Calculated properties

r2SCAN+D3(BJ) run on antimony(III) fluoride (space group Ama2) (remark: without LO-TO splitting) finished: highest optical phonon frequency at Γ = 576 1/cm
DFT (PBEsol) run on zinc(II) selenide (space group P4₂/mnm) (remark: without LO-TO splitting) finished: highest optical phonon frequency at Γ = 233 1/cm [expt.: ZnSe (zinc blende, F-43m): highest zone-centre phonon 205 cm⁻¹ (powder, 300 K, Raman scattering)]
rev-vdW-DF2 run on alpha-O (space group C2/m) (remark: without LO-TO splitting) finished: highest optical phonon frequency at Γ = 1551 1/cm
r2SCAN+D4 run on SrLiNaSiO₄ (space group I4̄), biaxially strained by -2% in the (001) plane (remark: without LO-TO splitting) finished: highest optical phonon frequency at Γ = 893 1/cm
SevenNet-l3i5 (machine-learned potential) run on VPbO₂H (space group P4/mmm), fixed BaVO₂H cell (remark: without LO-TO splitting) finished: highest optical phonon frequency at Γ = 438 1/cm
DFT (PBEsol) run on CuPt (space group Pm3̄m) (remark: without LO-TO splitting) finished: highest optical phonon frequency at Γ = 220 1/cm
r2SCAN meta-GGA run on HgCd₅Se₄Te₂ (space group P3m1) (remark: without LO-TO splitting) finished: highest optical phonon frequency at Γ = 193 1/cm
SevenNet-l3i5+D3(BJ) (machine-learned potential) run on Ga₄In₂PAs₅ (space group Pmm2), uniaxially strained by -2.4% along [001] (remark: without LO-TO splitting) finished: highest optical phonon frequency at Γ = 350 1/cm
HISS run on barium thioaluminate (space group I422) (remark: without LO-TO splitting) finished: highest optical phonon frequency at Γ = 531 1/cm
HSE06 hybrid DFT run on NbPO5 (space group P4/nmm), -0.8% biaxial strain in the (100) plane (remark: without LO-TO splitting) finished: highest optical phonon frequency at Γ = 1201 1/cm
r2SCAN meta-GGA run on InTlFr₂Cl₆ (space group Fm3̄m) (remark: without LO-TO splitting) finished: highest optical phonon frequency at Γ = 281 1/cm
PET-MAD-S 1.6 (machine-learned potential) run on Ca4ZnIn (space group P4/mmm) (remark: without LO-TO splitting) finished: highest optical phonon frequency at Γ = 168 1/cm
PET-OMAD-S (machine-learned potential) run on rock salt cadmium sulphide (space group Fm3̄m) (remark: without LO-TO splitting) finished: highest optical phonon frequency at Γ = 146 1/cm [expt.: CdS (F-43m): highest zone-centre phonon 246 cm⁻¹ (film, 4.1 nm, 100 K, in situ resonant Raman)]
r2SCAN meta-GGA run on SnGeSi (space group P3m1), -1% biaxial strain in the (0001) plane (remark: without LO-TO splitting) finished: highest optical phonon frequency at Γ = 458 1/cm
CHGNet 0.3.0 (machine-learned potential) run on W8Hg (space group I4/mmm), +2.4% uniaxial strain along [001] (remark: without LO-TO splitting) finished: highest optical phonon frequency at Γ = 173 1/cm
PET-OMat-S (machine-learned potential) run on Sn₅PbSe₆ (space group C2/m), shear strain of +1.2% between the [001] and [010] directions (remark: without LO-TO splitting) finished: highest optical phonon frequency at Γ = 134 1/cm
DFT (PBEsol) run on Mn2FeSn (space group P4/mmm) (remark: without LO-TO splitting) finished: highest optical phonon frequency at Γ = 291 1/cm
r2SCAN meta-GGA run on PbZn₂AuCa (space group I4mm) (remark: without LO-TO splitting) finished: highest optical phonon frequency at Γ = 156 1/cm
PET-OMat-S (machine-learned potential) run on CoRh₃Ca₂ (space group R3̄m) (remark: without LO-TO splitting) finished: highest optical phonon frequency at Γ = 245 1/cm
DFT-LDA run on Ge₂As₂Te₅ (space group P3̄m1), uniaxial [112̄0] strain of -2.25%, laterally clamped (remark: without LO-TO splitting) finished: highest optical phonon frequency at Γ = 200 1/cm
DFT (PBEsol) run on B5N3PAs (space group Imm2) (remark: without LO-TO splitting) finished: highest optical phonon frequency at Γ = 1021 1/cm
MACE-MPA-0 (machine-learned potential) run on PdRh₂Ru (space group P4/mmm) (remark: without LO-TO splitting) finished: highest optical phonon frequency at Γ = 195 1/cm
DFT-LDA run on hcp Ru (space group P63/mmc) (remark: without LO-TO splitting) finished: highest optical phonon frequency at Γ = 271 1/cm
DFT (PBEsol) run on Sn₂Ge₇Si₃ (space group P3m1) (remark: without LO-TO splitting) finished: highest optical phonon frequency at Γ = 441 1/cm